Crystal & Symmetry & System & Theory & Remark & Result & measured \\
\hline
ordered PtS$_{0.5}$Se$_{1.5}$ & - & neutral selenium vacancy defect (Vac$_\text{Se}$) (site 1 of 6) in a sheet, 36-atom cell & HISS & - & calculated largest energy gap near the Fermi level 1.006 eV; calculated energy gap between occupied and unoccupied states 1.006 eV & - \\
MnZn$_{2}$O$_{3}$ & No. 9 & - & hybrid DFT (HSE06) & - & calculated largest energy gap near the Fermi level 1.822 eV; calculated energy gap between occupied and unoccupied states 1.822 eV; maximum atom-resolved spin moment 4.202 Bohr magnetons & - \\
Sb4S3Te3 & P1 & - & DFT (PBEsol) & - & calculated largest energy gap near the Fermi level 0.795 eV; calculated energy gap between occupied and unoccupied states 0.795 eV & - \\
SrAgO$_{2}$ & No. 12 & gold incorporated on the silver sublattice (Au$_\text{Ag}$) (10-fold site), 1 in 6 & TASK & doubtful & calculated largest energy gap near the Fermi level 1.431 eV & - \\
RbMnCl$_{2}$Br & No. 140 & neutral rubidium vacancy defect (Vac$_\text{Rb}$), 40-atom cell & r2SCAN+rVV10 & doubtful: the moment doesn't fit the electron count, so bands are partly filled on this k-mesh & calculated largest energy gap near the Fermi level 3.126 eV; calculated energy gap between occupied and unoccupied states 0.000 eV & - \\
Sr2GeSe4 & Ama2 & - & HISS & - & calculated largest energy gap near the Fermi level 3.162 eV; calculated energy gap between occupied and unoccupied states 3.162 eV & band gap 2.0 eV (optical) \\
LaVO$_{3}$ & No. 62 & - & CAM-B3LYP & not the ground state; doubtful & calculated largest energy gap near the Fermi level 5.982 eV; calculated energy gap between occupied and unoccupied states 5.982 eV & optical gap 1.0 eV (perovskite, approximate value) \\
ordered W$_{0.25}$Mo$_{0.75}$S$_{1.5}$Te$_{0.5}$ & No. 156 & - & HISS & - & calculated largest energy gap near the Fermi level 0.953 eV; calculated energy gap between occupied and unoccupied states 0.953 eV & - \\
NaCl-type SnSe & - & - & LAK & doubtful: the k-points may have missed a band edge, or a crossing of bands & calculated largest energy gap near the Fermi level 0.361 eV; calculated energy gap between occupied and unoccupied states 0.361 eV & SnSe (orthorhombic (GeS-type, Pnma)): band gap 0.99 eV (single crystal, 20 K, x-polarised optical absorption) \\
Sc$_{5}$GaN$_{6}$ & No. 123 & - & DFT (r2SCAN) & - & calculated largest energy gap near the Fermi level 0.489 eV; calculated energy gap between occupied and unoccupied states 0.489 eV & - \\
Zn$_{3}$S$_{2}$Te & No. 156 & - & MS-B86bl & doubtful: the cell isn't fully relaxed & calculated largest energy gap near the Fermi level 0.602 eV; calculated energy gap between occupied and unoccupied states 0.602 eV & - \\
ordered Mg$_{2.5}$Zn$_{0.5}$N$_{2}$ & No. 59 & arsenic incorporated on the nitrogen sublattice (As$_\text{N}$) (6-fold site), 1 in 16 & DFT (r2SCAN) & - & calculated largest energy gap near the Fermi level 1.102 eV; calculated energy gap between occupied and unoccupied states 1.102 eV & - \\
CsNaPH & No. 156 & germanium incorporated on the phosphorus sublattice (Ge$_\text{P}$), 25% Ge & HSE03 & - & calculated largest energy gap near the Fermi level 0.317 eV; cell spin magnetic moment 1 Bohr magnetons; maximum atom-resolved spin moment 0.284 Bohr magnetons & - \\
tetragonal LaVO4 & I41/amd & K substituting for V, 1 in 6 & DD-PBE0 & doubtful & calculated largest energy gap near the Fermi level 3.307 eV & LaVO4 (P21/c): optical gap 3.4 eV (roughly, from a Tauc plot that assumes an indirect gap, at room temperature, by diffuse reflectance, on a polycrystal) \\
Mg$_{5}$ZnO$_{6}$ & No. 155 & nitrogen incorporated on the oxygen sublattice (N$_\text{O}$) (site 1 of 3), 1 in 24 & r2SCAN+rVV10 & - & calculated largest energy gap near the Fermi level 1.828 eV; calculated energy gap between occupied and unoccupied states 1.259 eV & - \\
Ga$_{4}$Al$_{3}$Sb$_{7}$ & No. 146 & cadmium incorporated on the gallium sublattice (Cd$_\text{Ga}$) (site 2 of 2), 1 in 8 & hybrid DFT (HSE06) & - & calculated largest energy gap near the Fermi level 1.127 eV; calculated energy gap between occupied and unoccupied states 0.000 eV & - \\
In$_{5}$GaP$_{5}$As & No. 8 & - & DFT-LDA & - & calculated largest energy gap near the Fermi level 0.347 eV; calculated energy gap between occupied and unoccupied states 0.347 eV & - \\
Mn2SCl2 & C2/m & Cr substituting for Mn, 1 in 12 & hybrid DFT (HSE06) & doubtful & calculated largest energy gap near the Fermi level 2.778 eV & - \\
aluminium nitride & - & Bi-on-Al substitution, 1/36 substitution & hybrid DFT (HSE06) & - & calculated largest energy gap near the Fermi level 3.127 eV; calculated energy gap between occupied and unoccupied states 3.127 eV & undoped AlN (2H wurtzite, P63mc): band gap 6.3 eV (direct) \\
ZB GaAs & - & antimony incorporated on the gallium sublattice (Sb$_\text{Ga}$), 1 in 16 & DSH & - & calculated largest energy gap near the Fermi level 0.549 eV; calculated energy gap between occupied and unoccupied states 0.265 eV & undoped GaAs (sphalerite, F-43m): band gap 1.43 eV (at Γ) \\
BaNiO3 & P63mc & Ge substituting for Ni, 1 in 6 & DFT (r2SCAN) & doubtful & calculated largest energy gap near the Fermi level 1.723 eV; calculated energy gap between occupied and unoccupied states 1.723 eV & - \\
ordered In$_{0.125}$Ga$_{0.875}$P$_{0.25}$As$_{0.75}$ & No. 1 & neutral gallium vacancy defect (Vac$_\text{Ga}$) (site 5 of 7), 32-atom cell & hybrid DFT (HSE06) & - & calculated largest energy gap near the Fermi level 1.062 eV; calculated energy gap between occupied and unoccupied states 0.000 eV & - \\
AgBC$_{4}$N$_{4}$ & No. 215 & yttrium incorporated on the silver sublattice (Y$_\text{Ag}$), 1 in 4 & WC & - & calculated largest energy gap near the Fermi level 3.132 eV; calculated energy gap between occupied and unoccupied states 0.444 eV & - \\
Ga6Te5Se & - & Hg substituting for Ga (site 2 of 6) in a sheet, 1 in 18 & DFT-LDA & - & calculated largest energy gap near the Fermi level 1.186 eV; calculated energy gap between occupied and unoccupied states 0.000 eV & - \\